Simulation summary

formula & symmetry & system & functional & remark & result & observed \\
\hline
TiPdAu & I4mm & - & HSE06 hybrid DFT & doubtful: it includes the strain energy of another functional's geometry & formation energy from the elements -0.68 eV per atom & - \\
Au$_{2}$Al & P-62m & - & GGA-PBEsol & - & formation energy from the elements -0.29 eV per atom & Au2Al (phase not stated): formation enthalpy -25 kcal/mol (298 K) \\
SrMg$_{2}$Cu$_{2}$ & I4/mmm & - & GGA-PBEsol & - & lowest zone-centre optic mode frequency (negative when imaginary) 107.0 cm⁻¹ & - \\
Sc6Al2CN & Fm-3m & +2.4% uniaxial strain along [111] & r2SCAN meta-GGA & - & lattice parameter along the a axis 8.951 Å; calculated density 3.240 g/cm³; mean nearest-neighbor separation 2.413 Å; minimum distance from Sc to its nearest neighbors 2.230 Å; longest Sc–neighbour distance in the first coordination sphere 2.246 Å; avg. transverse strain ε$_{T}$ -0.402 % & - \\
CoCN$_{2}$ & P6$_{3}$/mmc & (0001) in-plane biaxial strain of -3% & PET-OMAD-S (machine-learned potential) & - & mean atomic volume 8.2 Å^3/atom & - \\
MgLaSn & I4/mmm & - & GGA-PBEsol & - & elastic tensor component C$_{44}$ 24.65 GPa; direction-averaged Drude plasma frequency 2.561 eV; unscreened plasma energy in the basal plane 2.776 eV; ħω_p,c 2.064 eV; directionally averaged resistivity–mean free path product 27.27 10⁻¹⁶ Ω m²; in-plane ρλ product 25.15 10⁻¹⁶ Ω m² & - \\
Be$_{4}$Mg$_{3}$Se$_{2}$Te$_{5}$ & R3m & - & PET-MAD-S 1.6+D3(BJ) (machine-learned potential) & - & lowest zone-centre optic mode frequency (negative when imaginary) 22.26 cm⁻¹ & - \\
ordered Bi$_{2}$Se$_{0.5}$Te$_{2.5}$ & R-3m & under uniaxial strain of -1.6% in the [1-100] direction & r2SCAN+rVV10 & - & avg. transverse strain ε$_{T}$ 0.544 % & - \\
Cs$_{2}$KZrOF$_{5}$ & I4mm & - & SevenNet-l3i5 (machine-learned potential) & - & lowest zone-centre optic mode frequency (negative when imaginary) -33.63 cm⁻¹ & - \\
BaAl$_{2}$S$_{4}$ & Cccm & - & PET-MAD-S 1.6+D3(BJ) (machine-learned potential) & - & polycrystalline shear modulus in the Voigt-Reuss-Hill approximation 22.30 GPa; Young's modulus (Voigt–Reuss–Hill average) 55.97 GPa; Poisson's ratio (Voigt–Reuss–Hill average) 0.255; longitudinal wave velocity of the polycrystalline aggregate 4.757 km/s; transverse sound velocity v$_{t}$ of the polycrystalline aggregate 2.729 km/s; Debye temperature Θ$_{D}$ from the average sound velocity 307.4 K & - \\
La$_{5}$YO$_{9}$ & P31m & - & OFR2 & - & mean atomic volume 15.5 Å^3/atom & - \\
HfSiC$_{2}$ & P6$_{3}$mc & - & r2SCAN meta-GGA & - & elastic tensor component C$_{13}$ 124.8 GPa; elastic tensor component C$_{33}$ 282.4 GPa; elastic tensor component C$_{44}$ 38.54 GPa; Poisson's ratio (Voigt–Reuss–Hill average) 0.335; longitudinal wave velocity of the polycrystalline aggregate 5.984 km/s; transverse sound velocity v$_{t}$ of the polycrystalline aggregate 2.978 km/s & - \\
Ti3Al & I4/mmm & - & PET-OMAD-S (machine-learned potential) & - & bulk elastic modulus 106 GPa & Ti3Al (P63/mmc): bulk modulus 113 GPa \\
Pt$_{4}$Ag & I4/m & lattice parameters set to Pt$_{4}$Cu values & HSE06 hybrid DFT & without LO-TO splitting & ω$_{max}$(Γ) 223 cm⁻¹ & - \\
2H-SiC & - & under uniaxial strain of +1.2% in the [1-100] direction & SCAN+rVV10 & - & mean atomic volume 10.4 Å^3/atom & unstrained SiC (P63mc): volume 10.34 Å³/atom (diffraction) \\
Li$_{2}$YO$_{6}$I & R-3 & - & SevenNet-0+D3(BJ) (machine-learned potential) & - & mean atomic volume 11.7 Å^3/atom & - \\
Sr$_{2}$InO$_{4}$ & I4/mmm & - & SevenNet-0 (machine-learned potential) & - & elastic tensor component C$_{44}$ 34.86 GPa; Poisson's ratio (Voigt–Reuss–Hill average) 0.316; longitudinal wave velocity of the polycrystalline aggregate 5.538 km/s; transverse sound velocity v$_{t}$ of the polycrystalline aggregate 2.873 km/s; Debye temperature Θ$_{D}$ from the average sound velocity 379.5 K & - \\
NiCu$_{2}$ & P-3m1 & - & GGA-PBEsol & - & mean atomic volume 10.9 Å^3/atom & - \\
SnC$_{2}$N$_{2}$Se$_{2}$ & P-1 & lattice parameters set to SnC$_{2}$N$_{2}$S$_{2}$ values & HISS & - & calculated minimum direct band gap 3.103 eV & - \\
Li$_{5}$In$_{4}$ & P-3m1 & - & r2SCAN meta-GGA & - & intrinsic resistivity at 300 K 13.6 μΩ·cm & - \\
VIr & Pm-3m & - & HISS & - & density of electronic states g(E) within roughly 0.2 eV on either side of the Fermi level 0.391 states/eV per atom; spin polarization near the Fermi level 97.79 %; largest atomic spin magnetic moment 1.737 μ_B & - \\
IrRhCdGa & F-43m & - & OFR2 & - & mean atomic volume 14.9 Å^3/atom & - \\
LaGaSe$_{2}$ & P2$_{1}$/m & - & N12 & - & direction-averaged optical dielectric constant 12.47; isotropically averaged refractive index n(λ → ∞) 3.531 & - \\
Ni3Sn-type MoRh$_{3}$ & - & - & PET-OMAD-S (machine-learned potential) & - & highest Gamma-point phonon wavenumber of the calculated cell 236.3 cm⁻¹ & - \\
Zn3InGaSe6 & R3m & - & GGA-PBEsol & - & mean atomic volume 23.5 Å^3/atom & - \\
Cs2SrPbBi2 & P-4m2 & - & PBEsol+D3 & - & calculated band gap E$_{g}$ 0.00 eV & - \\
RuPt$_{2}$ & Immm & - & GGA-PBEsol & - & mean atomic volume 14.4 Å^3/atom & - \\
ZnSiAs$_{2}$ & R3m & (11-20) in-plane biaxial strain of -2% & SG4 & - & mean atomic volume 21.0 Å^3/atom & - \\
NbCoSi & F-43m & under uniaxial strain of +1.5% in the [111] direction & r2SCAN meta-GGA & without LO-TO splitting & ω$_{max}$(Γ) 335 cm⁻¹ & - \\
LaPt$_{3}$Al$_{2}$ & P6/mmm & [0001], [11-20] shear strain component = +2.25% & r2SCAN meta-GGA & without LO-TO splitting & ω$_{max}$(Γ) 372 cm⁻¹ & - \\
TiW$_{3}$S$_{6}$Te$_{2}$ & P3m1 & - & rVV10 & - & bulk elastic modulus 52 GPa & - \\
tetragonal LiYO$_{2}$ & I4$_{1}$/amd & - & HSE06 hybrid DFT & - & mean atomic volume 12.7 Å^3/atom & LiYO2 (P21/c): volume 12.87 Å³/atom (diffraction) \\